First-principles data

Cd2SSe (space group R3m), R3m order with 25% unlike pairs by SevenNet-l3i5 (machine-learned potential) -> cell volume per atom 28.0 A^3/atom
ZnBi₂O₆ (space group P4₂/mnm), +2% biaxial strain in the (001) plane by DFT (PBE) -> strain energy per atom 4.870 meV/atom, average in-plane stress (tensile positive) 3.111 GPa
NaCuF₂ (space group P4/mmm) by PBE+D3(BJ) (remark: doubtful) -> density of electronic states g(E) within roughly 0.2 eV on either side of the Fermi level 0.221 states/eV per atom
tetragonal rutile vanadium dioxide by PET-OMat-S (machine-learned potential) (remark: doubtful: it relaxed to a cell whose proportions differ from the given one's by over 8%) -> cell volume per atom 10.3 A^3/atom; vs experiment: volume = 9.77 Å³/atom (diffraction)
antiperovskite La₃InN by optB88-vdW -> density of electronic states g(E) within roughly 0.2 eV on either side of the Fermi level 0.482 states/eV per atom
Sc₃B₅N₈ (space group P3m1) by DFT-LDA -> density of electronic states g(E) within roughly 0.4 eV on either side of the Fermi level 0.298 states/eV per atom
TaNbAl6 (space group C2/m), +0.8% uniaxial strain along [001] by DFT (r2SCAN) -> distance from Ta to its farthest first-shell neighbor 2.885 Å, average transverse strain -0.128 %
half-Heusler MgNiBi, at 1 GPa by DFT-LDA -> calculated energy gap 0.00 eV
RbFeW2O8 (space group P-3m1) by PBE+U -> net magnetization 0.00 μB per atom
Al₃PAs₂ (space group P3m1), +4.5% shear strain between [11-20] and [0001] by PBE+D3 -> electron effective mass 0.34 mₑ
GaRu₃C (space group Pm3̄m), on the lattice of ZrRu3C by PET-OMat-S (machine-learned potential) -> K_0 192 GPa
Ba3SnTi2O9 (space group P4/mmm), +1% biaxial strain in the (100) plane by r2SCAN+D3(BJ)-ATM -> cell volume per atom 13.3 A^3/atom
ScB₃N₄ (space group Cm) by DFT (PBE) (remark: doubtful) -> hole effective mass (harmonic mean over directions) 1.702 mₑ
ordered MoS₁.₅Te₀.₅ (space group Imm2) by DFT-LDA -> electron effective mass 0.62 mₑ
Ga₃N₂P (space group P3m1) by DFT (PBEsol) -> theoretical density 5.319 g/cm^3, average distance from each atom to its closest neighbor 2.029 Å, a 3.387 Å, length of lattice vector c 16.86 Å, average of the 4 shortest interatomic distances from the P site 2.252 Å
4H-gold (space group P6₃/mmc), -0.75% uniaxial strain along [0001] by RPBE -> cell volume per atom 18.8 A^3/atom; vs experiment: unstrained Au (Fm-3m): volume = 16.88 Å³/atom (293 K, diffraction)
ordered Si₀.₅Ge₀.₅ (space group Cc) by DFT-LDA (remark: doubtful: the gap is so narrow that the bands may be crossed or inverted) -> calculated energy gap 0.14 eV; vs experiment: Si0.5Ge0.5 (alloy, amorphous): optical gap = 1.43 eV (film, hydrogenated a-Si,Ge:H, about 50 at.% Ge, magnetron sputtered, Tauc plot)
PbGeO₂ (space group P4/nmm) by DFT-LDA (remark: doubtful: it includes the strain energy of another functional's geometry) -> ΔE_f -1.17 eV per atom
CdSnO₃ (cadmium metastannate) (space group C2/m), -3.6% biaxial strain in the (001) plane by DFT (PBE) -> calculated energy gap 0.40 eV; vs experiment: unstrained CdSnO3 (Pnma): band gap = 3.0 eV (powder)
In2AlP2As (space group I-4m2), on the lattice of In2GaP2As by DFT (PBEsol) -> Hill-averaged shear modulus G_H 33.38 GPa, VRH Young's modulus 86.31 GPa, elastic stiffness c11 123.1 GPa, elastic stiffness c12 32.65 GPa, elastic stiffness c13 54.32 GPa
Nb2CN (space group Imm2), -1.5% biaxial strain in the (010) plane by PET-MAD-S 1.6 (machine-learned potential) -> strain energy per atom 8.615 meV/atom, average in-plane stress (tensile positive) -8.493 GPa
diamond (carbon) by BLYP -> cell volume per atom 6.0 A^3/atom; vs experiment: volume = 5.67 Å³/atom (293 K, diffraction)
Zr₄AlN₃ (space group P6₃/mmc), at 2.5 GPa by DFT-LDA -> density of electronic states g(E) within roughly 0.4 eV on either side of the Fermi level 0.252 states/eV per atom
SiO2 (space group Fd-3m), -2.4% uniaxial strain along [111] by non-SCC DFTB (tight binding) -> cell volume per atom 16.0 A^3/atom; vs experiment: unstrained SiO2 (Fd-3m): volume = 15.04 Å³/atom (diffraction)
fluorite-type strontium chloride (space group Fm3̄m), +1% biaxial strain in the (001) plane by DFT (PBE) -> low-frequency dielectric constant 9.0; vs experiment: unstrained SrCl2 (Fm-3m): static permittivity = 9.2 (at 3.75 MHz)
NiI₂ (nickel iodide) (space group C2/m) by rVV10 -> average of the 6 shortest interatomic distances from the Ni site 2.769 Å
Mg2AsI (space group R3m) by DFT (PBEsol) (remark: without LO-TO splitting) -> top zone-centre optical mode 344 cm-1
Ge3N4 (space group P31c), -2.4% biaxial strain in the (0001) plane, other dimensions held by HSE06@PBE -> calculated lowest direct band-gap energy E_dir 4.349 eV
MgSnN₂ (magnesium tin nitride) (space group P3m1) by SevenNet-l3i5 (machine-learned potential) -> Hill-averaged shear modulus G_H 51.80 GPa, VRH Young's modulus 133.6 GPa, elastic stiffness c11 189.7 GPa, elastic stiffness c12 86.14 GPa, elastic stiffness c13 57.79 GPa, elastic stiffness c33 174.8 GPa
ScIn3O6 (space group P-3m1) by AM05 (remark: doubtful) -> hole effective mass (harmonic mean over directions) 2.427 mₑ
ordered Sr₀.₅Ca₀.₅O (space group P6̄m2), +2% uniaxial strain along [1-100] by rigid-ion Morse (force field) -> cell volume per atom 15.5 A^3/atom
GeBiGaS₄ (space group I4̄m2), at 0.5 GPa by PET-OMat-S (machine-learned potential) -> cell volume per atom 22.1 A^3/atom